DFT results

| Formula | Space group | Method | Calculated Eg [eV] | lab value |
|---|---|---|---|---|
| HgLi2SiSe4 | P21 | hybrid DFT (HSE06) | 2.77 | - |
| ordered CuI0.5Br0.5 | I-42d | HSE06 with spin-orbit coupling | 2.32 | - |
| ZnAg2Cl4 | Fd-3m | hybrid DFT (HSE06) | 3.48 | - |
| AlGaO3 | P21/m | DFT (r2SCAN) | 3.79 | AlGaO3 (alloy, R-3c): band gap 6.45 eV (film, XPS energy-loss onset) |
| SnTiO3 | R-3 | hybrid DFT (HSE06) | 2.58 | band gap 1.82 eV (powder, diffuse reflectance) |
| Ga2CaSiAs4 | I-42m | hybrid DFT (HSE06) | 0.74 | - |
| Na2SiO3 | Cmc21 | hybrid DFT (HSE06) | 5.74 | - |
| LiOH | P4/nmm | r²SCAN+D4 | 4.94 | - |
| ZnCdCaAs2 | P3m1 | DFT (r2SCAN) | 0.69 | - |
| Hf2Te3 | I-4m2 | rev-vdW-DF2 | 0.00 | - |
| GaZn2GeSiAs5 | C2221 | G0W0 with spin-orbit coupling | 1.50 | - |
| V4Ga2O9 | P-3c1 | hybrid DFT (HSE06) | 2.40 | - |
| MoCaO4 | I41/amd | DFT (r2SCAN) | 4.21 | MoCaO4 (tetragonal scheelite, I41/a): band gap 3.79 eV (powder, UV-vis diffuse reflectance) |
| Ga15AgO16F16 | P2 | hybrid DFT (HSE06) | 2.46 | - |
| RhGa13In2O24 | P1 | r²SCANh | 2.24 | - |
| InSe | Pnnm | HSE06 with spin-orbit coupling | 1.57 | InSe (ε and β): band gap 1.25 eV (298 K, direct, approximate) |